First-principles data

Task: estimate the PET-OMAD-S (machine-learned potential) result for the neutral B interstitial (B(i)) in TaV4Mo [#216] (24-atom cell, from the pure elements).
Answer: defect formation enthalpy ΔHf 0.47 eV

Q: What does vdW-DF-cx give for a sheet of VSe2 [P-3m1] (1 layer)?
A: The electronic density of states near the Fermi level (within about 0.2 eV) is 0.580 states/eV per atom, the near-EF spin polarization is -12.51 % and the largest single-site spin moment (m_max) is 0.548 Bohr magnetons.

Task: estimate the MACE-MPA-0 (machine-learned potential) result for NiCu [#129].
Answer: mean atomic volume 11.5 Å^3/atom

Task: estimate the DFT-PBEsol result for orthorhombic dinickel silicide.
Answer: a-axis length 4.915 Å, length of lattice vector b 3.700 Å, length of lattice vector c 7.008 Å, ρ_calc 7.582 g/cm3, mean nearest-neighbor separation 2.301 Å and minimum interatomic distance 2.291 Å
As measured, it has a = 5.009 Å (powder, X-ray diffraction, on the paper's own axes) and a density of 7.405 g/cm³ (X-ray).

Q: What does DFT-PBEsol give for a (100) film of OsSb2 (about 9 Å thick, with As for the outermost Sb)?
A: The mean nearest-neighbor separation is 2.479 Å, the separation of the outermost nuclei along the surface normal is 7.784 Å and the distance from a substituted site to the nearest host atom in the film is 2.308 Å.

Q: What does DFT (LDA) give for Cs2SBr3I3 [#160]?
A: The mean atomic volume is 34.4 Å^3/atom.

Q: What does DFT-PBEsol give for Ga3AsP2O12 [C2]?
A: The electron effective mass is 0.57 m_e.

Q: What does DFT-PBEsol give for nickel monoboride (NiB) [#62]?
A: The mean atomic volume is 7.9 Å^3/atom.
When NiB (Cmcm) is measured, the volume is 8.02 Å³/atom (diffraction).

Q: What does DFT-PBEsol give for Mn2CoNi [#123]?
A: The electronic density of states near the Fermi level (within about 0.2 eV) is 0.827 states/eV per atom, the mean Fermi velocity ⟨vF⟩ is 2.570 10⁵ m/s, the near-EF spin polarization is 42.92 % and the largest single-site spin moment (m_max) is 3.087 Bohr magnetons.

Task: estimate the PBE0@PBE result for MoSTe [#8].
Answer: calculated band gap Eg 1.73 eV

Q: What does HSEsol give for an isolated sheet of tetradymite-type Sb2SeTe2 (2 layers)?
A: The electron affinity (EA) is 4.46 eV.

Task: estimate the DFT-r2SCAN result for the ScZrGa2Ge2 (010) surface [#38] (9.7 Å film).
Answer: specific surface energy 1.25 J/m^2

Q: What does revTPSS give for a neutral Te monovacancy (V(Te)) in ZrSeTe [#156] (27-atom cell)?
A: The electronic density of states near the Fermi level (within about 0.4 eV) is 0.367 states/eV per atom.

Task: estimate the MACE-MPA-0+D3(BJ) (machine-learned potential) result for Bi4Te3SSe2 [#6].
Answer: mean atomic volume 30.9 Å^3/atom

Task: estimate the PET-MAD-S 1.6 (machine-learned potential) result for AlGa2As3 [I-4m2].
Answer: B0 66 GPa

Q: What does DFT-PBEsol give for the (11-20) surface of CdZn4S5 [R3m] (5.8 Å film)?
A: The mean nearest-neighbor separation is 2.288 Å, the extent of the slab's atomic coordinates along the surface normal is 4.477 Å and the minimum interatomic distance is 2.243 Å.